Calculated properties

Compound, Space group, Case, Theory, Remark, Result, observed
GaAlS₂, P6̄m2, -, PET-OMAD-S+D3(BJ) (machine-learned potential), -, K0 42 GPa, -
Ba₂CdCaSe₄, P2/m, -, AM05, -, calculated lowest direct bandgap 1.375 eV, -
Sn₃Cd₂HgTe₆, P3m1, -, r²SCAN+SOC, doubtful: it includes the strain energy of another functional's geometry, formation enthalpy -0.21 eV per atom, -
BaMgTl2Cl6, R-3, -, r²SCAN+rVV10+SOC, -, directional harmonic mean hole mass ⟨1/mh*⟩⁻¹ 2.253 m₀, -
VWIrPt, Pmmm, lattice parameters set to VWIrNi values, DFT-r2SCAN, -, bulk resistivity at room temperature 7.7 uOhm cm, -
ZrTi₃Si₄, Cm, +2% strain applied along the [100] axis, r²SCAN+D3(BJ), -, D(E) averaged from about 0.2 eV below to about 0.2 eV above EF 0.347 states/eV per atom; energy difference ΔE with respect to the unstrained lattice 3.173 meV atom⁻¹; uniaxial normal stress (compression negative) 3.364 GPa, -
Rb₆Cl₂IBr₃, C2, -, DFT-r2SCAN, -, highest Γ-point phonon frequency of the simulation cell 122.8 cm^-1; Rb₃ClBr₂–Rb₃ClI₂ mixing energy (Immm endmembers as reference) 3.569 meV atom⁻¹, -
CsPdO₆I, P312, -, DFT (LDA), -, electron band mass 1.62 m₀, -
Rb₃TaTeSePo₂, Cm, -, MVS, -, directional harmonic mean hole mass ⟨1/mh*⟩⁻¹ 0.834 m₀, -
K₂LaYO₄, P2/m, -, DFT-PBEsol, doubtful, electron band mass 0.75 m₀, -
MgTl₂Cl₄, C2/m, -, DFT-r2SCAN, -, mean Tl–neighbor distance (7 nearest neighbors) 3.263 Å, -
CaAg₂SiS₄, I222, -, DFT-r2SCAN, -, average volume per atom 21.2 Å³/atom, -
H, Pa-3, at 4 GPa, rVV10, -, lowest zone-centre optic mode frequency (negative when imaginary) 150.1 cm^-1, -
MgCu, P4/mmm, -, HSE12, -, D(E) averaged from about 0.4 eV below to about 0.4 eV above EF 0.228 states/eV per atom, -
CsScS₂, P6₃/mmc, -, MACE-MPA-0+D3(BJ) (machine-learned potential), -, average volume per atom 25.2 Å³/atom, -
NaInTe₂, P3̄m1, -, BEEF-vdW, -, electron band mass 0.33 m₀, -
Hf₂CSn, R3m, -, DFT-PBEsol, -, formation enthalpy -0.83 eV per atom, -
L21 TaFe₂Al, -, "biaxial ε∥ = +2.4%, (110) plane", DFT-r2SCAN, -, average volume per atom 13.0 Å³/atom, -
HBr phase III, Cmc21, at 1.5 GPa, GW (G0W0@PBE), -, calculated lowest direct bandgap 7.052 eV, -
Rb₂KInBr₄, P2/m, -, DFT-r2SCAN, -, unit cell dimension a 8.276 Å; unit-cell edge length b 4.794 Å; c 8.319 Å; ρ_calc 3.438 g/cm³; nearest-neighbor distance averaged over all atoms 3.358 Å; β (conventional cell) 109.4 deg, -
alpha-O, C2/m, at 4.5 GPa, rVV10, -, average volume per atom 12.7 Å³/atom, -
MgLa₃O, Pm3̄m, -, vdW-DF3-opt2, -, isotropic aggregate VP 4.261 km/s; transverse acoustic velocity vT in polycrystalline form 2.417 km/s; Debye characteristic temperature from elastic data 268.8 K, -
ZrIr₂Pt, P4/mmm, -, DFT (LDA), -, lowest zone-centre optic mode frequency (negative when imaginary) 138.8 cm^-1, -
Mg₂InSbO₆, R3, -, PET-OMat-S (machine-learned potential), without LO-TO splitting, maximum zone-center phonon frequency (no LO-TO splitting) 655 cm^-1, -
Zn2Si, Fm-3m, "+2% biaxial strain in the (001) plane, other dimensions held", DFT-PBEsol, -, lowest zone-centre optic mode frequency (negative when imaginary) 125.3 cm^-1, -
La₂TaNb₃Ru₄, C222, -, DFT-PBEsol, without LO-TO splitting, maximum zone-center phonon frequency (no LO-TO splitting) 258 cm^-1, -
HgBe3S2Se2, Pmm2, -1.6% biaxial strain in the (001) plane, DFT-PBEsol, -, "lowest zone-centre optic mode frequency (negative when imaginary) 28.23 cm^-1; relative permittivity εr (electronic contribution, averaged over directions) 7.131; n_avg (long-wavelength limit, mean over directions) 2.670", -
TiMoS3Se, P3m1, "+2.25% uniaxial strain along [11-20], other dimensions held", HSE06+D3(BJ), -, D(E) averaged from about 0.2 eV below to about 0.2 eV above EF 0.180 states/eV per atom; energy difference ΔE with respect to the unstrained lattice 5.517 meV atom⁻¹; uniaxial normal stress (compression negative) 4.288 GPa, -
CsNdS₂, P6₃/mmc, under an applied pressure of 2 GPa, DFT-PBEsol, -, unit cell dimension a 4.096 Å; c 15.59 Å; ρ_calc 5.006 g/cm³; nearest-neighbor distance averaged over all atoms 2.934 Å; smallest first-neighbour distance of sulfur 2.781 Å; longest S–X distance (X = first-shell neighbor) 2.781 Å, CsNdS2 (P63/mmc) at ambient pressure: a = 4.205 Å
W2Cr3Mo, Amm2, -, AM05, doubtful: it includes the strain energy of another functional's geometry, formation enthalpy 0.09 eV per atom, -
SrCa₂Zn₂P₄, C2/m, -, r²SCAN+rVV10, doubtful: it includes the strain energy of another functional's geometry, Sr₃Zn₂P₄–Ca₃Zn₂P₄ mixing energy (C2/m endmembers as reference) 25.73 meV atom⁻¹, -
TiMoPt₂Al₄, Pmmm, -, AM05, -, D(E) averaged from about 0.2 eV below to about 0.2 eV above EF 0.718 states/eV per atom, -